First-principles data

formula	space group	theory	result	experiment
KI	Fm$\bar{3}$m, cubic	revTPSS	G (polycrystalline average) 5.64 GPa; E (polycrystalline average) 14.3 GPa; aggregate Poisson's ratio 0.266; C11 24.3 GPa; C12 3.1 GPa; C13 3.1 GPa	shear modulus 6.21 GPa, Young's modulus 15.34 GPa (NaCl structure, polycrystal, 298 K, Voigt-Reuss-Hill average of single-crystal constants, from single-crystal elastic constants), Poisson's ratio 0.283 (rock salt, single crystal, 300 K, Hill average of single-crystal constants, ultrasonic pulse), C11 26.7 GPa (adiabatic), C12 4.5 GPa (NaCl type, single crystal, 298 K)
B2 FeTi	-	rVV10	G (polycrystalline average) 101 GPa; E (polycrystalline average) 258 GPa; aggregate Poisson's ratio 0.280; C11 385 GPa; C12 100 GPa; C13 100 GPa	C11 310 GPa (B2 (CsCl type), ultrasonic resonance and velocity), C12 86 GPa (B2 (CsCl type), ultrasonic resonance and velocity)
Ca$_{4}$GdO$_{10}$B$_{3}$	Cm, monoclinic	r2SCAN	G (polycrystalline average) 43.7 GPa; E (polycrystalline average) 115 GPa; aggregate Poisson's ratio 0.321; C11 174 GPa; C12 69.4 GPa; C13 84.8 GPa	-
rock-salt CrN	-	BLYP	G (polycrystalline average) 144 GPa; E (polycrystalline average) 358 GPa; aggregate Poisson's ratio 0.239	Young's modulus 400 GPa (298 K); CrN (Fm-3m): Poisson's ratio 0.22 (film)